Calculations on Ca4N2HCl [R-3m] with r2SCAN meta-GGA yield a formation energy of -1.39 eV/atom.
Calculations on trigonal Cd2HgZn3S6 [P3m1, no. 156] (+2% biaxial strain in the (10-10) plane, other dimensions held) with r2SCAN meta-GGA yield a mean distance to the nearest neighbour of 2.427 Å, a shortest distance from Zn to its first shell of neighbours of 2.350 Å and a longest distance from Zn to its first shell of neighbours of 2.436 Å.
With r2SCAN-L, we obtain for hexagonal TiNi2Si [P63/mmc, no. 194] a density of states within about 0.2 eV of the Fermi level of 0.707 states/eV per atom.
Calculations on tetragonal RbK2ReO4 [I-4, no. 82] (at 15 GPa) with r2SCAN meta-GGA yield a change in volume of -22.73 %.
With DFT-LDA, we obtain for bcc Sr a volume of 47.6 Å³/atom. In the lab, Sr (Fm-3m) shows a volume of 56.32 Å³/atom (diffraction).
With DFT (PBEsol), we obtain for cubic PdSn2 [Fm-3m, no. 225] (+3% uniaxial strain along [001]) a density of states within about 0.2 eV of the Fermi level of 0.389 states/eV per atom, a mean Fermi velocity of 9.453 10⁵ m/s and a uniaxial stress, positive in tension of 1.806 GPa.
With DFT (PBEsol), we obtain for rhombohedral KRb2TlCl6 [R-3, no. 148] an electron effective mass of 0.81 m_e.
With SCAN, we obtain for tetragonal HfAgGa2 [P4/mmm, no. 123] a volume of 16.9 Å³/atom.
With r2SCAN meta-GGA, we obtain for hexagonal TaMoC2 [P-6, no. 174] a volume of 11.5 Å³/atom.
Calculations on TaMoPt2 [Cmmm] with PET-OMAD-S (machine-learned potential) yield a volume of 15.3 Å³/atom.
Calculations on Cd3Zn2Se2Te3 [R3m] (+0.75% biaxial strain in the (0001) plane) with Stillinger-Weber (force field) (remark: without LO-TO splitting) yield a highest zone-center phonon of 291 cm-1.
With HSE03, we obtain for ZrTa2Ti3 [P4/mmm] a computed band gap of 0.00 eV.
With DFT (PBEsol), we obtain for monoclinic ordered Sc0.5In0.5WN3 [Pm, no. 6] a computed band gap of 1.34 eV.
Calculations on trigonal BaLuPd2Ga2 [P-3m1, no. 164] with DFT (PBEsol) (remark: doubtful) yield a Drude plasma energy (along c) of 2.866 eV.
Calculations on trigonal ordered Rb0.5Cs0.5ZnAs [P-3m1, no. 164] with optB88-vdW (remark: doubtful: it includes the strain energy of another functional's geometry) yield a formation energy of -0.52 eV/atom.
With HISS, we obtain for Au2CuSn [R3m] a density of states within about 0.2 eV of the Fermi level of 0.249 states/eV per atom and a mean Fermi velocity of 12.78 10⁵ m/s.
Calculations on monoclinic Na2H2S [C2/c, no. 15] with DFT-LDA yield a formation energy of -0.72 eV/atom.
With HSE06 hybrid DFT, we obtain for monoclinic ordered HgS0.25Te0.75 [Cm, no. 8] (on the lattice of Cd4STe3) a computed band gap of 0.00 eV.
Calculations on cubic Nb3CrC4 [Pm-3m, no. 221] with HSE06 hybrid DFT yield a lowest optical phonon at the zone centre (negative if imaginary) of 204.6 cm⁻¹.
Calculations on tetragonal LaRuZnB2 [I-4m2, no. 119] with DFT (PBEsol) yield an elastic constant C33 of 158.0 GPa, an elastic constant C44 of 60.26 GPa, a Drude plasma energy (mean over directions) of 4.445 eV, a Drude plasma energy (in the basal plane) of 4.792 eV, a Drude plasma energy (along c) of 3.653 eV and a resistivity times mean free path, ρλ (mean over directions) of 10.42 10⁻¹⁶ Ω m².
Calculations on cubic LaIr2 [Fd-3m, no. 227] with HSE06 hybrid DFT yield a density of states within about 0.2 eV of the Fermi level of 0.292 states/eV per atom.
Calculations on orthorhombic ordered In0.75Al0.25P0.75As0.25 [Amm2, no. 38] (-1.2% biaxial strain in the (010) plane) with r2SCAN meta-GGA yield a lowest optical phonon at the zone centre (negative if imaginary) of 52.43 cm⁻¹, a mean electronic relative permittivity of 9.216 and a long-wavelength refractive index (mean over directions) of 3.036.
Calculations on trigonal Ag3CeBi2 [P-3m1, no. 164] with DFT (PBEsol) yield a formation energy of -0.18 eV/atom.
Calculations on tetragonal Cs3AuCl2 [I4/mmm, no. 139] with r2SCAN+rVV10 yield a computed band gap of 2.84 eV.
With HSE12, we obtain for monoclinic KNaTeBr4Cl2 [C2, no. 5] a computed smallest direct gap of 3.717 eV.
Calculations on monoclinic BiGaO3 [Cm, no. 8] (at 9 GPa) with DFT-LDA (remark: doubtful) yield a volume of 11.6 Å³/atom.
With MVS, we obtain for orthorhombic MnCoPtNi [Pmmm, no. 47] (-1.5% biaxial strain in the (001) plane) a density of states within about 0.2 eV of the Fermi level of 0.885 states/eV per atom, a mean Fermi velocity of 3.441 10⁵ m/s, a spin polarisation near the Fermi level of -62.24 % and a largest spin moment on one atom of 3.664 μB.
With HSE06 hybrid DFT, we obtain for hexagonal YN [P63/mmc, no. 194] (+1.5% shear strain between [1-100] and [11-20]) a computed smallest direct gap of 1.977 eV. When unstrained YN (Fm-3m) is measured, the smallest direct gap is 1.45 eV (powder, optical absorption edge).
With BEEF-vdW, we obtain for orthorhombic Ca3Ag2Ga [Cmmm, no. 65] a volume of 26.3 Å³/atom.
With DFT (PBEsol), we obtain for cubic LiZnN [F-43m, no. 216] (+1% uniaxial strain along [111], other dimensions held) a mean distance to the nearest neighbour of 2.106 Å, a shortest distance from Zn to its first shell of neighbours of 2.107 Å and a longest distance from Zn to its first shell of neighbours of 2.124 Å.
Calculations on tetragonal AlSb [P42/mnm, no. 136] (on the lattice of GaSb) with DFT (PBEsol) (remark: without LO-TO splitting) yield a highest zone-center phonon of 335 cm-1. Measurements on unstrained AlSb (F-43m) find a highest zone-centre phonon of 319 cm⁻¹ (infrared reststrahlen reflectivity).
Calculations on tetragonal AgZnVO4 [I-4, no. 82] with TASK yield an electron effective mass of 1.51 m_e.